Simulation summary

| compound | symmetry | system | method | volume [Å³ per atom] | experimental value |
|---|---|---|---|---|---|
| rhombohedral ordered ZnS<sub>0.8</sub>Te<sub>0.2</sub> | #160 | - | DFT-PBEsol | 20.8 | - |
| monoclinic Ga<sub>2</sub>Al<sub>2</sub>P<sub>3</sub>As | #6 | (100) in-plane biaxial strain of +3.6% | rSCAN | 22.3 | - |
| cubic VZr | #221 | +1.2% [001] uniaxial strain | DFT-PBEsol | 18.3 | - |
| monoclinic In<sub>4</sub>Ga<sub>2</sub>P<sub>3</sub>As<sub>3</sub> | #8 | (001) in-plane biaxial strain of -1% | PET-MAD-S 1.6 (machine-learned potential) | 24.8 | - |
| monoclinic W<sub>3</sub>MoTeSe<sub>7</sub> | #6 | (001) in-plane biaxial strain of +1.5% | PBE+D3(BJ) | 21.3 | - |
| orthorhombic MnSiN<sub>2</sub> | #33 | (010) in-plane biaxial strain of -0.5% | DFT-PBEsol | 10.3 | unstrained MnSiN2 (Pna21): volume 10.83 Å³/atom (diffraction) |
| wurtzite Si<sub>0.5</sub>Ge<sub>0.5</sub> | #186 | -1.5% [11-20] uniaxial strain | DFT-PBE | 21.7 | - |
| trigonal CdZnSSe | #156 | +1.2% [0001] uniaxial strain | DFT-PBEsol | 23.5 | - |
| monoclinic Nb<sub>8</sub>CN<sub>7</sub> | #12 | -1% [100] uniaxial strain | PET-OMAD-S (machine-learned potential) | 10.4 | - |
| La6HgInC2 | P4/mmm | - | SevenNet-0 (machine-learned potential) | 28.7 | - |
| HfSnS3O | Cm | - | DFT-PBE | 21.5 | - |
| delafossite CuTaN2 | R-3m | -1.2% biaxial strain in the (0001) plane | MACE-MPA-0 (machine-learned potential) | 12.5 | unstrained CuTaN2 (R-3m): volume 12.38 Å³/atom (293 K, diffraction) |
| trigonal InBN<sub>2</sub> | #156 | - | DFT-PBE | 10.7 | - |
| hcp Mg | P63/mmc | at 1.5 GPa | PET-OMat-S (machine-learned potential) | 21.7 | Mg (P63/mmc) at ambient pressure: volume 23.24 Å³/atom (diffraction) |
| L10 PtZn | #123 | - | DFT (LDA) | 13.6 | volume 14.40 Å³/atom (diffraction) |
| Ga2TeSe | R3m | - | PET-OMAD-S+D3(BJ) (machine-learned potential) | 25.4 | - |
| monoclinic ScAu<sub>2</sub>FeO<sub>4</sub> | #12 | - | DFT-r2SCAN | 13.2 | - |
| rhombohedral Cu<sub>2</sub>I<sub>3</sub> | #167 | under 8 GPa | DFT-PBE | 24.0 | - |
| rhombohedral BaTiO<sub>3</sub> | - | (10-10) in-plane biaxial strain of +0.8% | DFT-PBE | 13.7 | unstrained BaTiO3 (R3m): volume 12.84 Å³/atom (diffraction) |
| rhombohedral YScO<sub>3</sub> | #161 | - | MACE-MPA-0 (machine-learned potential) | 13.2 | - |
| PtNiCu2Al4 | Pmmm | -1% biaxial strain in the (001) plane | DFT-PBE | 13.3 | - |
| ZrHfO4 | P-4m2 | - | MACE-MPA-0 (machine-learned potential) | 11.5 | - |
| orthorhombic W<sub>2</sub>CrO<sub>9</sub> | #65 | - | DFT-PBEsol | 14.3 | - |
| rhombohedral ordered CoGe<sub>0.25</sub>Si<sub>0.75</sub> | #146 | under 12 GPa | SCAN | 10.3 | - |